First-principles data

trigonal MnZnTe2 [P-3m1, #164] by DFT-LDA => net spin moment 1.16 Bohr magnetons per atom
LiCoF4 [P21/c], (010) surface, 4.8 Å film by DFT (PBE) (remark: not the ground state) => net spin moment 0.67 Bohr magnetons per atom
MgO, (001) film, about 8 Å thick, with Ni for the outermost Mg by r²SCAN+rVV10 => net spin moment 0.50 Bohr magnetons per atom
D03-ordered Fe3Co by DFT (PBE) => net spin moment 2.32 Bohr magnetons per atom; vs experiment: Fe3Co (phase not stated): saturation moment per atom 2.5 μB (approximate peak value of Fe-Co alloys near this composition)
NbMoCo4 [F-43m] by DFT (PBE) => net spin moment 0.50 Bohr magnetons per atom
(0 0 1) tetragonal Co2Cu2Al surface [I4/mmm, #139], 21.9 Å thick by DFT (PBE) => net spin moment 0.29 Bohr magnetons per atom
(11-20) hexagonal CoAg surface [P-6m2, #187], 5.4 Å thick by RPBE => net spin moment 0.88 Bohr magnetons per atom
BaMn2P2, (101) slab, approx. thickness 11 Å, As instead of the outermost P by DFT (PBEsol) => net spin moment 0.73 Bohr magnetons per atom
(0 1 0) monoclinic TiVO4 surface [Pc, #7], 13.7 Å thick by r2SCAN meta-GGA => net spin moment 0.17 Bohr magnetons per atom
HfWNi4, (100) slab, film thickness ca. 8 Å, Miller indices {001} in the underlying tetragonal lattice, Co substitution at the outermost Ni positions by DFT-LDA => net spin moment 0.00 Bohr magnetons per atom
L12 FePd3 [Pm-3m] by DFT (PBE) => net spin moment 1.07 Bohr magnetons per atom; vs experiment: saturation moment per atom 1 μB (Cu3Au type, approximate value)
C14 TaCo2 [P63/mmc] by r²SCAN+rVV10 => net spin moment 1.02 Bohr magnetons per atom
(0 0 1) fcc Co surface, 8.7 Å thick by DFT (PBEsol) => net spin moment 1.71 Bohr magnetons per atom
B2 TmZn by DFT-LDA => net spin moment 0.59 Bohr magnetons per atom
B2 CoFe [Pm-3m], (110) surface, 6.0 Å film by DFT (PBEsol) => net spin moment 2.29 Bohr magnetons per atom
(1 1 1) L12 Fe3Ni surface, 4.0 Å thick by DFT (PBEsol) => net spin moment 2.16 Bohr magnetons per atom
L12 Co3Pt by DFT (PBEsol) => net spin moment 1.39 Bohr magnetons per atom
monoclinic TiTaV2O8 [P2/m, #10] by DFT (PBE) => net spin moment 0.25 Bohr magnetons per atom
MnSO4 [Cmcm] by revTPSS => net spin moment 0.83 Bohr magnetons per atom
VCoCu [I4mm], (100) surface, 7.5 Å film by DFT (PBE) => net spin moment 0.26 Bohr magnetons per atom
monoclinic AgP2VSe6 [C2, #5] by r²SCAN+D3(BJ) => net spin moment 0.20 Bohr magnetons per atom; vs experiment: saturation moment per atom 0.15 μB (isothermal magnetization)
inverse Heusler Mn2RuSi by DFT (PBEsol) (remark: doubtful) => net spin moment 0.50 Bohr magnetons per atom
MnFeB2 [Pmc21], (010) surface, 12.1 Å film by DFT (PBE) => net spin moment 0.91 Bohr magnetons per atom
MnZnCl4 [C2/m], sheet, 2 layers by rVV10 => net spin moment 0.83 Bohr magnetons per atom